Computed values

r2SCAN+rVV10 gives Be2 Li1 O2 (R3̄m, #166) an atomic volume of 8.0 Å^3/atom.

HSE gives Bi1 In1 Na4 O6 (C2, #5) a formation energy per atom of -1.48 eV/atom.

r2SCAN+D4 gives Bi2 La1 Lu1 O6 (R3, #146) a formation energy per atom of -2.52 eV/atom.

r²SCAN predicts that Bi1 Na2 S4 Sb1 (P2/m, #10) has a formation energy per atom of -0.81 eV/atom.

r²SCAN gives magnesium nitride chloride (I4̄2d, #122) an atomic volume of 17.6 Å^3/atom.

PET-OMAD, quasi-harmonic to first order (on a structure that the potential relaxed and DFT didn't) gives LiCuIn2S4 (I-4) an average linear thermal expansion coefficient at room temperature (machine-learning potential) of 7.5 ppm/°C, an average coefficient of linear thermal expansion between 300 and 1000 K from a machine-learned interatomic potential of 8.8 ppm/°C, an average Grüneisen parameter at room temperature from a machine-learning potential of 0.68, an a-axis CTE at room temperature (MLIP) of 12.1 ppm/°C, a b-axis CTE at room temperature (ML potential) of 12.1 ppm/°C and a linear thermal expansion coefficient αc at room temperature calculated with a machine learning interatomic potential of -1.8 ppm/°C.

GW (G0W0@r2SCAN) predicts that H1 O3 Rb1 Ti1 (Ama2, #40) has a calculated energy gap of 6.39 eV.

r²SCAN gives Br1 N3 Pb1 (Pnma, #62) (remark: without LO-TO splitting) a maximum zone-center phonon frequency (no LO-TO splitting) of 2191 cm^-1.

r2SCAN+rVV10 predicts that rock-salt LaN (Fm-3m) has an incompressibility of 135 GPa. When it is measured, the bulk modulus is 135 GPa (rocksalt (B1), powder, 300 K, high-pressure XRD).

r2SCAN+rVV10 gives Ca1 O6 Ta1 V1 (P1, #1) (remark: without LO-TO splitting) a maximum zone-center phonon frequency (no LO-TO splitting) of 904 cm^-1.

HSE predicts that Cs4 O4 Th1 (P4₂/nmc, #137) has a calculated Eg^dir of 3.82 eV.

r2SCAN+rVV10 predicts that F1 Mg2 N1 (I4₁/amd, #141) has a calculated density of 3.12 g cm⁻³, an energy relative to competing phases of 1 meV per atom and a crystal binding energy relative to isolated atoms of 4.39 eV/atom. As measured, it has a density of 3.07 g/cm³ (tetragonal, X-ray density, powder X-ray diffraction).

r²SCAN predicts that B1 Be1 Nb1 (I4₁md, #109) has a formation energy per atom of -0.72 eV/atom.

r2SCAN+rVV10 predicts that scacchite (manganese(II) chloride) has a formation energy per atom of -1.67 eV/atom. Measurements on MnCl2 (R-3m) find a formation enthalpy of -482 kJ/mol (298 K).

r²SCAN predicts that Ba1 Mg1 O4 (I4₁/amd, #141) (remark: without LO-TO splitting) has a maximum zone-center phonon frequency (no LO-TO splitting) of 1029 cm^-1.

an independent-particle absorption spectrum (r2SCAN, shifted to HSE06's gap) predicts that Ba1 Cl1 F6 Sb1 (R3m, #160) has a high-frequency dielectric constant ε∞ in the independent-particle approximation of 2.26, an Abbe number Vd of 52.2, a polarization anisotropy of the absorption onset of 0.60 eV and a calculated absorption onset relative to the band gap of 0.22 eV.

r2SCAN+D4 gives Hf1 Sb1 Te1 (Immm, #71) an atomic volume of 25.2 Å^3/atom.

GGA-PBEsol predicts that Cu1 In2 (Fm3̄m, #225) has an atomic volume of 20.4 Å^3/atom.

at 0 K, r2SCAN predicts that Al1 N3 Si1 Sr1 (Cc, #9) has a maximum rij^S of 1.79 pm/V, a maximum clamped electro-optic figure of merit n³r of 17.4 pm/V and a clamped (n³r/ε)_max with ε along the field of 1.56 pm/V.

the Bethe-Salpeter equation (on r2SCAN's bands) predicts that arsenic oxychloride (P2₁/c, #14) has a total oscillator strength of the first bright excitonic transition of 3.32 per nm³, a lowest bright exciton oscillator strength for optimally polarised light of 10.0 per nm³, a BSE binding energy of the lowest singlet exciton of 0.668 eV and an energy separation from S1 to the first bright excitonic state of 0.000 meV.

r2SCAN, from the optical spectrum predicts that In4 Mo1 Nb1 S4 (Pm, #6) (wavelength: 633, thickness: 10) has an ωp,intra of 5.92 eV.

r²SCAN predicts that RbNb3Sn2Bi2 (R-3m) has a calculated energy gap of 0.00 eV.

perturbation theory (r2SCAN) predicts that Be1 Li6 O4 (Cmcm, #63) (temperature: 300, bands: hse06, carriers: holes, doping: 19) has an electronic relative permittivity εel provided to AMSET of 2.7.

r²SCAN predicts that Na2 O11 Ti5 (C2/m, #12) has a calculated density of 3.56 g cm⁻³, an energy relative to competing phases of 7 meV per atom and a crystal binding energy relative to isolated atoms of 6.28 eV/atom.

r²SCAN gives Li1 N2 (P6₃/mmc, #194) a net magnetization of 0.00 μ_B/atom.

Boltzmann equation in PET-MAD, on a structure that the potential relaxed and DFT didn't predicts that Ba1 Hf1 N2 (P4/nmm, #129) (temperature: 300) has a MLIP-BTE ⟨κ_lat⟩ at room temperature of 7.90 W m-1 K-1, a lattice thermal conductivity along the most conductive direction at room temperature from the Boltzmann transport equation with a machine-learned potential of 9.22 W m-1 K-1, a lattice thermal conductivity along the least conductive direction at room temperature (BTE, machine-learned potential) of 5.25 W m-1 K-1, a ratio of maximum to minimum directional lattice thermal conductivity at room temperature from the Boltzmann transport equation with a machine learning interatomic potential of 1.75, a mean lattice contribution to the thermal conductivity at room temperature with all elements monoisotopic (Boltzmann equation, machine-learnt potential) of 7.93 W m-1 K-1 and an avg. phonon linewidth/frequency (300 K, BTE, ML potential) of 1.3 %.

HSE predicts that Cd1 Cu1 I6 Rb1 (P2, #3) has a calculated Eg^dir of 1.78 eV.

HSE gives Ag1 Bi2 K1 S4 (Cmc2₁, #36) a calculated energy gap of 1.66 eV.

GGA-PBE predicts that Li4PdPt (P6/mmm) has a net magnetization of 0.00 μ_B/atom.

r2SCAN+D4 gives CHF (Amm2, #38) a net magnetization of 0.00 μ_B/atom.

r²SCAN predicts that Nb11Pt5 (I-42m) has an atomic volume of 17.1 Å^3/atom.

r2SCAN+rVV10 gives Cu3 K3 S8 Ta2 (C2/c, #15) a calculated Kane parameter Ep for the transition across the lowest direct bandgap of 0.00 eV.